According to rev-vdW-DF2, a 2D sheet of monoclinic tin platinum selenide (SnPtSe4) (C2/m, #12) (1 layer thick) has an EA of 4.87 eV.

According to PBEsol, a nickel substitutional (Ni_Pd) in cubic palladium (Fm-3m, #225) (1 in every 27 substituted) has a substitution energy of 0.27 eV.

At the PBEsol level, chlorine replacing oxygen (Cl_O) (site 5 of 5) in rhombohedral silver niobium oxide (Ag2Nb4O11) (R3c, #161) (1 in every 22 substituted) shows a substitution energy of 4.13 eV.

At the PBEsol level, the (010) surface plane of monoclinic magnesium zinc cadmium telluride (Mg3ZnCd2Te6) (Cm, #8) (6.8-Å-thick slab) shows a surface energy σ of 0.35 J/m².

According to PET-OMat-S (machine-learned potential), Ti2TaVGe2Si6 (C2) has a K_0 of 151 GPa.

According to r2SCAN+D4, the (10-10) surface plane of wurtzite aluminum phosphide (16.7-Å-thick slab) has a surface energy σ of 1.03 J/m².

At the PBE level, CsGaS2-mC16 (C2/c, #15) shows a V/N of 33.2 Å3/atom. When it is measured, the volume is 30.83 Å³/atom (diffraction).

According to LDA, the (010) surface plane of monoclinic ordered In0.5Ga0.5As (Cm, #8) (10.5-Å-thick slab) has an EA of 4.35 eV.

At the PBEsol+D3(BJ) level, the (11-20) surface plane of trigonal ordered Mg0.25Zn0.75O (P3m1, #156) (6.5-Å-thick slab) shows an ionization potential of 6.00 eV.

At the HSE06@PBE level, InTeI (P21/c) shows a calculated energy band gap of 2.35 eV.

At the PBEsol level, the (110) surface plane of tetragonal strontium palladium bismuth phosphide (SrPd2BiP) (I4mm, #107) (6.6-Å-thick slab) shows a work function of 3.63 eV.

At the PET-MAD-S 1.6 (machine-learned potential) level, the (100) surface plane of orthorhombic tantalum tungsten oxide (TaWO4) (Cmmm, #65) (14.0-Å-thick slab) shows a surface energy σ of 1.65 J/m².

At the SCAN level, the (001) surface plane of cubic tantalum carbide (11.2-Å-thick slab) (remark: doubtful: it includes the strain energy of another functional's geometry) shows a surface energy σ of 1.70 J/m². Measurements on TaC (phase not stated) find a mean surface energy of 1.29 J/m² (1373 K).

According to HSE03, rock-salt lead telluride (Fm-3m, #225) has a calculated E_g (direct) of 0.896 eV. Experimentally, it has a smallest direct gap of 0.32 eV (rocksalt, 300 K, direct).

At the HSE06@PBE level, the (110) surface plane of tetragonal silver indium sulfide (8.4-Å-thick slab) shows an EA of 4.51 eV.

According to HSE06@PBE, a 2D sheet of matlockite-type calcium hydride bromide (3 layers thick) has an EA of 2.06 eV.

At the LDA level, Co4CuAg3 (P-6m2) shows a V/N of 12.6 Å3/atom.

At the PBEsol level, the (001) surface plane of orthorhombic platinum silicide (Pnma, #62) (11.8-Å-thick slab) shows a work function of 4.78 eV. Experiment gives PtSi (Pnma) a work function of 5.4 eV (approximate mid-value of reported values).

At the rev-vdW-DF2 level, the (110) surface of Au3Cu (P4/mmm) (4.1 Å film) shows a work function of 5.52 eV.

At the PBEsol level, neutral antisite antimony on the lithium sublattice (Sb_Li) in tetragonal lithium antimonide (LiSb) (P4/mmm, #123) (Li-rich limit, 32-atom supercell) (remark: doubtful) shows a formation enthalpy of 2.65 eV.

At the PET-MAD-S 1.6 (machine-learned potential) level, a neutral vacancy on the molybdenum sublattice (V_Mo) (site 2 of 2) in trigonal Ta2Mo2CN3 (P3m1, #156) (vs. pure elements, 32 atoms/cell) shows a formation enthalpy of 0.40 eV.

At the PBE level, orthorhombic intermetallic Fe3Pd (Cmmm, #65) shows a V/N of 12.9 Å3/atom. In experiments on Fe3Pd (Pm-3m), the volume is 13.91 Å³/atom (diffraction).

According to PBE, orthorhombic tantalum titanium oxide (TaTiO4) (Cmmm, #65) has a V/N of 11.4 Å3/atom.

At the RPBE level, the (001) surface of Ta3N5 (Cmcm) (15.4 Å film) shows an EA of 3.09 eV.

At the MS2 level, Ge substituting for Si (next to 3 Co and 6 Ti) in TiCoSi (P-62m) (11.1% Ge) shows a DOS within ~0.4 eV of E_F of 0.615 states/eV per atom, a spin polarisation of the electronic states near the Fermi level of 12.52 %, a total magnetization of the cell of 2.911 Bohr magnetons and a maximum spin magnetic moment on a single atom of 0.348 Bohr magnetons.

At the PBE level, the (110) surface plane of orthorhombic intermetallic Co2PdNi (Pmmm, #47) (6.2-Å-thick slab) shows a work function of 4.88 eV.

At the PBE level, the (001) surface plane of orthorhombic tantalum niobium carbide (TaNb2C3) (Immm, #71) (19.0-Å-thick slab) shows a DOS within ~0.2 eV of E_F of 0.420 states/eV per atom.

According to PBE, monoclinic ordered Sn0.5Ge0.5Te0.75Se0.25 (Cm, #8) has a ΔH_f of -0.20 eV per atom.

At the PBEsol level, the (11-20) surface plane of trigonal ordered Cd0.5Hg0.5S0.5Te0.5 (P3m1, #156) (8.9-Å-thick slab) shows an EA of 4.28 eV.

At the PBE level, trigonal titanium aluminide (P-3m1, #164) shows a V/N of 16.9 Å3/atom.

According to AM05, a neutral vacancy on the silicon sublattice (V_Si) (next to 2 C) in orthorhombic disilicon carbide (Imm2, #44) (30-atom supercell) has a DOS within ~0.4 eV of E_F of 0.043 states/eV per atom.

According to LDA, orthorhombic chromium sulfide bromide (Pmmn, #59) has a maximum spin magnetic moment on a single atom of 3.206 Bohr magnetons. In the lab, it shows an ordered moment of 3.09 μB (for Cr, at 1.8 K, by neutron diffraction, on a powder).